Computed values

rhombohedral zirconium tin sulfide (ZrSn3S8) (space group R-3m, #166) by WC -> computed smallest direct gap 0.581 eV
tetragonal As1 In2 Sb1 (space group P-4m2, #115), -0.75% biaxial strain in the (100) plane by PET-OMAD-S+D3(BJ) (machine-learned potential) -> strain energy per atom 1.011 meV per atom, mean in-plane normal stress in the tension-positive convention -0.712 GPa
rhombohedral lead tin iodide (PbSnI6) (space group R3, #146), -1.6% uniaxial strain along [11-20] by r2SCAN+D3(BJ) -> hole eff. mass (directional harmonic avg.) 1.047 mₑ, strain energy per atom 0.547 meV per atom, longitudinal stress in uniaxial tension (+) or compression (−) -0.246 GPa
hexagonal cesium copper bromide (CsCuBr3) (space group P63/mmc, #194) by GGA-PBEsol (remark: doubtful) -> density of states within about 0.2 eV of the Fermi energy 0.846 states/eV per atom, spin polarisation of the electronic states near the Fermi level -37.61 %
OsSbSe (space group P21/c) by LDA (remark: doubtful) -> electron band mass 0.59 mₑ
rhombohedral lutetium scandium aluminum nitride (LuSc3AlN5) (space group R3m, #160) by MACE-MPA-0 (machine-learned potential) -> ΔEf -1.75 eV atom⁻¹
trigonal Ga1 In1 P1 Sb1 (space group P3m1, #156), +1.2% biaxial strain in the (0001) plane by PET-OMat-S (machine-learned potential) -> volume per atom 28.7 A^3/atom
tetragonal W-Nb compound WNb3 (space group P4/mmm, #123), +1.6% biaxial strain in the (100) plane by GGA-PBE -> density of states within about 0.2 eV of the Fermi energy 1.056 states/eV per atom
CrGaO3 (space group R32), +2.25% biaxial strain in the (0001) plane, other dimensions held by GGA-PBEsol (remark: doubtful) -> electron band mass 2.63 mₑ
baddeleyite-type HfO2, -2.25% biaxial strain in the (001) plane by r²SCAN -> volume per atom 11.1 A^3/atom; vs measured: unstrained HfO2 (P21/c): volume = 11.53 Å³/atom (diffraction)
tetragonal strontium yttrium cobalt oxide (SrYCoO4) (space group I4mm, #107) by PW91 -> density of states within about 0.4 eV of the Fermi energy 0.273 states/eV per atom
cubic Mg-Zr-Ru-In compound MgZrRuIn (space group F-43m, #216) by GGA-PBEsol -> volume per atom 18.1 A^3/atom
CuPt-type InGaAs2, +0.8% biaxial strain in the (0001) plane by GGA-PBE (remark: without LO-TO splitting) -> highest-frequency Γ mode without LO–TO splitting 233 cm-1
TaNbW2As8 (space group Cm), -3% biaxial strain in the (100) plane by GGA-PBE -> density of states within about 0.4 eV of the Fermi energy 0.313 states/eV per atom
rock-salt ErSb (space group Fm-3m, #225) by GGA-PBE -> density of states within about 0.2 eV of the Fermi energy 3.739 states/eV per atom, average vF 0.791 10⁵ m/s, spin polarisation of the electronic states near the Fermi level -88.36 %, maximum spin magnetic moment on a single atom 2.557 μ_B; vs measured: ordered moment = 7 μB (for Er)
tetragonal Fe1 O6 Sr2 Te1 (space group I4/m, #87) by GGA-PBEsol (remark: doubtful) -> density of states within about 0.2 eV of the Fermi energy 0.218 states/eV per atom, spin polarisation of the electronic states near the Fermi level -86.16 %
tetragonal calcium zirconium tin oxide (Ca2ZrSnO6) (space group I4/m, #87) by PBEsol0 -> computed E_gap 6.34 eV
orthorhombic yttrium scandium indium nitride (YSc2In2N5) (space group Imm2, #44) by GGA-PBE -> computed E_gap 1.24 eV
Ge1 S1, atomically thin sheet, +2.4% uniaxial strain in its plane, at right angles to a shortest lattice vector, other dimensions held by HSEsol -> computed E_gap 1.95 eV
tetragonal Ni-Pd compound Ni5Pd3 (space group I4/mmm, #139), -1% biaxial strain in the (001) plane by GGA-PBE -> density of states within about 0.2 eV of the Fermi energy 1.642 states/eV per atom, spin polarisation of the electronic states near the Fermi level -80.16 %, maximum spin magnetic moment on a single atom 0.856 μ_B, strain energy per atom 2.000 meV per atom, mean in-plane normal stress in the tension-positive convention -2.223 GPa
monoclinic hafnium vanadium oxide (HfVO4) (space group Pc, #7), -3% biaxial strain in the (001) plane by SCAN -> maximum spin magnetic moment on a single atom 0.996 μ_B
rock-salt SrTe (space group Fm-3m, #225), +1.5% biaxial strain in the (001) plane by HSE06@PBE -> computed smallest direct gap 3.256 eV; vs measured: unstrained SrTe (Fm-3m): smallest direct gap = 3.6 eV (optical spectroscopy)
GeBi2In2Se7 (space group P-3m1) by LDA -> wavenumber of the lowest-lying optical phonon at the Brillouin zone centre (negative if imaginary) -69.73 cm-1
orthorhombic barium calcium tin oxide (Ba2CaSn3O9) (space group Cmmm, #65) by GGA-PBEsol -> computed smallest direct gap 1.371 eV